First-principles data

SCAN predicts that Fe₂SbO₅ in I4₁/amd (remark: doubtful: it includes the strain energy of another functional's geometry) has an energy of formation of -1.36 eV/atom.
DFT-PBEsol gives Ga3PAsBi in Imm2 a density of 5.937 g/cm³, a mean distance to the nearest neighbour of 2.476 Å, a lattice constant a of 4.094 Å, a lattice constant b of 4.094 Å, a lattice constant c of 17.49 Å and a mean distance from the Ga site to its 4 nearest neighbours of 2.517 Å.
SevenNet-l3i5 (machine-learned potential) gives GeTeO₄ in Cmmm (remark: without LO-TO splitting) a top optical phonon of 622 cm-1.
HSEsol gives MgCd₂S₂Se in P3m1 a calculated band gap of 1.97 eV.
DFT-PBEsol predicts that a 2D sheet of WSSe has an ionization energy of 5.39 eV.
GFN1-xTB (tight binding) gives WMoS₂Se₂ in P6̄m2 a mean electron mass of 0.59 m_e.
DFT-PBE predicts that a 2D sheet of Hf₂PtS₅Se has a hole mass (harmonic mean over directions) of 0.321 m_e.
TPSS gives W₂NbCN₂ in Cm (Cm-ordered, unlike-pair fraction 56%) (remark: doubtful: it includes the strain energy of another functional's geometry) an energy of formation of -0.38 eV/atom.
DFT (LDA) gives AuCu3Sn4 in P-3m1 (+2.4% shear strain between [11-20] and [1-100]) a density of states within about 0.2 eV of the Fermi level of 0.354 states/eV per atom.
PET-OMAD-S (machine-learned potential) gives CsCl-type LiHg a longitudinal speed of sound in a polycrystal of 2.450 km/s, a transverse speed of sound in a polycrystal of 1.293 km/s and an elastic Debye temperature of 166.7 K.
SevenNet-l3i5 (machine-learned potential) gives ScGa₂AlO₆ in R3 an energy of formation of -2.52 eV/atom.
HSE03 predicts that SiC in R-3m has a calculated band gap of 0.91 eV. When SiC (6H) is measured, the band gap is 3.0 eV (approximate value).
DFT (r2SCAN) predicts that Ge₃As₄ in P6₃/m has an energy of formation of 0.22 eV/atom.
DFT-PBEsol predicts that SrBiO2I in Cmcm (+1% biaxial strain in the (010) plane) has a volume of 22.8 Å³/atom. Experimentally, unstrained SrBiO2I (Cmcm) has a volume of 22.80 Å³/atom (diffraction).
DFT-PBEsol predicts that Mn₃HgTe₄ in P4̄3m (2 GPa) (remark: doubtful) has a density of states within about 0.2 eV of the Fermi level of 0.401 states/eV per atom and a spin polarisation near the Fermi level of -38.16 %.
DFT-PBE gives a 2D sheet of Nb₂CO₂ (both in-plane lattice constants changed by -2%) a density of states within about 0.2 eV of the Fermi level of 0.213 states/eV per atom, an energy relative to the unstrained cell of 16.67 meV/atom and a mean in-plane stress, positive in tension of -8.098 N/m.
DFT (r2SCAN) predicts that In₄P₂AsSb in P4̄m2 (8 GPa) has a volume of 25.7 Å³/atom.
HSEsol predicts that CuSnF₆ in P1̄ has a largest spin moment on one atom of 0.845 μB.
PBE+D3(BJ) gives Sn2Pt2S7Se in Cm (-1.5% uniaxial strain along [100]) a calculated band gap of 0.61 eV.
DFT-PBE predicts that CoPd in Pm3̄m (constrained to the CoFe lattice) (remark: doubtful) has a mean Fermi velocity of 2.661 10⁵ m/s.
DFT-PBE predicts that Ti₂Si in R3̄m has a bulk modulus of 101 GPa.
DFT-PBEsol gives ordered Ga₀.₅Al₀.₅P in Cm an energy of formation of -0.49 eV/atom.
rev-vdW-DF2 gives SrIn₂SbP in P6₃mc (uniaxially strained by +0.5% along [0001]) an energy relative to the unstrained cell of 0.143 meV/atom and a uniaxial stress, positive in tension of 0.311 GPa.
PET-MAD-S 1.6 (machine-learned potential) gives Sn in Pm-3m a volume of 28.6 Å³/atom. Measurements on Sn (I41/amd) find a volume of 27.06 Å³/atom (298 K, diffraction).
DFT-PBEsol gives In₂AlSb₃ in C222 a density of 5.259 g/cm³, a mean distance to the nearest neighbour of 2.728 Å, a lattice constant a of 6.400 Å, a lattice constant b of 19.18 Å and a lattice constant c of 6.399 Å.
Stillinger-Weber (force field) gives a 2D sheet of tungsten disulphide (both in-plane lattice constants changed by +0.75%) an energy relative to the unstrained cell of 1.475 meV/atom and a mean in-plane stress, positive in tension of 1.115 N/m.
PBE+U predicts that LiCuMnO₂ in Pnma has an energy of formation of -1.30 eV/atom.
rVV10 predicts that TiMoTe4 in P-6m2 has a density of states within about 0.2 eV of the Fermi level of 0.314 states/eV per atom.
PBE+D3(BJ) predicts that MoTaSe₄ in P6̄m2 has a volume of 20.5 Å³/atom.
CHGNet 0.3.0 (machine-learned potential) gives GeHf₂O₆ in C222 (+1% isotropic strain within the (100) plane) a volume of 22.0 Å³/atom.
DFT (LDA) predicts that CoFe2Pt4Ni5 in Pmm2 has a density of states within about 0.4 eV of the Fermi level of 1.154 states/eV per atom, a spin polarisation near the Fermi level of -49.60 % and a largest spin moment on one atom of 2.849 μB.
DFT-PBEsol gives ordered Sn₀.₇₅Ge₀.₂₅O₂ in P2 (uniaxially strained by +2% along [010]) a longest distance from O to its first shell of neighbours of 2.171 Å and a mean transverse strain of -0.622 %.